{"formula": "AlBP2", "sg": "P-4m2", "case": "-1% uniaxial strain along [110]", "xc": "HSE06 hybrid DFT", "calculated E_gap [eV]": 1.30}
{"formula": "Cs2Ag2HfSe3S", "sg": "No. 1", "xc": "ωB97X", "calculated minimum direct band gap [eV]": 7.700}
{"formula": "LaHf2Cu3In6", "sg": "No. 12", "xc": "r2SCAN meta-GGA", "atomic volume [Å3/atom]": 20.8}
{"formula": "TaNb5Mo4Rh2", "sg": "I4/mmm", "xc": "r2SCAN meta-GGA", "atomic volume [Å3/atom]": 16.5}
{"formula": "TaAl3", "sg": "No. 123", "xc": "DFT (PBEsol)", "⟨v_F⟩ [10⁵ m/s]": 6.138}
{"formula": "V2NbCN2", "sg": "No. 44", "xc": "r2SCAN meta-GGA", "density [g/cc]": 6.299, "mean NN distance [Å]": 1.957, "cell length a [Å]": 5.600, "cell parameter along the b axis [Å]": 8.844, "lattice parameter c [Å]": 4.999, "average distance from the V site to its first coordination shell [Å]": 2.032}
{"formula": "MgYCuGa", "sg": "F-43m", "xc": "HSE06 hybrid DFT", "electronic density of states near the Fermi level (within about 0.2 eV) [states/eV per atom]": 0.293, "⟨v_F⟩ [10⁵ m/s]": 8.598}
{"formula": "ScCuOS", "sg": "No. 129", "case": "at a pressure of 5 GPa", "xc": "r2SCAN meta-GGA", "cell length a [Å]": 3.585, "lattice parameter c [Å]": 8.100, "density [g/cc]": 4.994, "mean NN distance [Å]": 2.213, "mean distance d_avg of the 4 nearest atoms from the Sc site [Å]": 2.067}
{"formula": "NaLaZrO4", "sg": "No. 129", "xc": "r2SCAN meta-GGA", "electron band mass [mₑ]": 0.99}
{"formula": "In2Ga2AsSb3", "sg": "No. 25", "case": "(100) in-plane biaxial strain of -2%", "xc": "SG4", "atomic volume [Å3/atom]": 29.1}
{"formula": "Cu2As", "sg": "No. 225", "xc": "HSE06 hybrid DFT", "remark": "without LO-TO splitting", "highest Γ-point phonon frequency [1/cm]": 198}
{"formula": "Sc3GaN", "sg": "No. 194", "xc": "SOGGA", "atomic volume [Å3/atom]": 16.7}
{"formula": "Rb2InGaH4", "sg": "No. 38", "xc": "HISS", "calculated E_gap [eV]": 1.75}
{"formula": "Pb2GeSe2Te", "sg": "No. 156", "case": "in the Pb2SnSe2Te lattice", "xc": "HSE06 hybrid DFT", "minimum optical phonon frequency ω_min at the Γ point (imaginary modes negative) [1/cm]": 21.63}
{"formula": "RbAgTe", "sg": "No. 187", "case": "in the CsAgTe lattice", "xc": "HSE06 hybrid DFT", "calculated E_gap [eV]": 1.04}
{"formula": "rock salt PbTe", "sg": "No. 225", "xc": "WC", "calculated E_gap [eV]": 0.74, "observed": "band gap 0.32 eV (rock salt, 300 K, earlier experiment)"}
{"formula": "Mg3CuAg2", "sg": "No. 123", "xc": "DFT (PBEsol)", "c-axis resistivity scaling figure of merit (ρ_0λ) [10⁻¹⁶ Ω m²]": 9.771}
{"formula": "ZrSiS", "sg": "No. 129", "xc": "DFT-LDA", "atomic volume [Å3/atom]": 16.3, "observed": "volume 16.95 Å³/atom (diffraction)"}
{"formula": "YZrZn2", "sg": "No. 38", "xc": "PET-MAD-S 1.6 (machine-learned potential)", "bulk modulus B [GPa]": 71}
{"formula": "Cu3Si", "sg": "No. 139", "xc": "DFT (PBEsol)", "electronic density of states near the Fermi level (within about 0.2 eV) [states/eV per atom]": 0.241, "⟨v_F⟩ [10⁵ m/s]": 8.842, "direction-averaged ω_p [eV]": 7.122, "basal-plane Drude plasma energy ħω_p [eV]": 7.469, "c-axis unscreened plasma energy [eV]": 6.374, "mean ρ_0 × λ over crystal directions [10⁻¹⁶ Ω m²]": 9.413}
{"formula": "BaSiSe3", "sg": "No. 12", "xc": "DFT (PBEsol)", "bulk modulus B [GPa]": 29}
{"formula": "RuNiGaMg", "sg": "Pmmm", "xc": "BEEF-vdW", "atomic volume [Å3/atom]": 13.9}
{"formula": "Cr3Si", "sg": "Fm-3m", "case": "-0.8% uniaxial strain along [001]", "xc": "PBEsol+DMFT", "largest lasting magnetic moment of any d shell in the paramagnetic regime [Bohr magnetons]": 0.621, "largest instantaneous d-electron local moment [Bohr magnetons]": 2.103, "QP mass enhancement": 1.625}
{"formula": "PbAl2HfSe6", "sg": "R-3", "xc": "HSE06 hybrid DFT", "enthalpy of formation [eV atom⁻¹]": -1.02}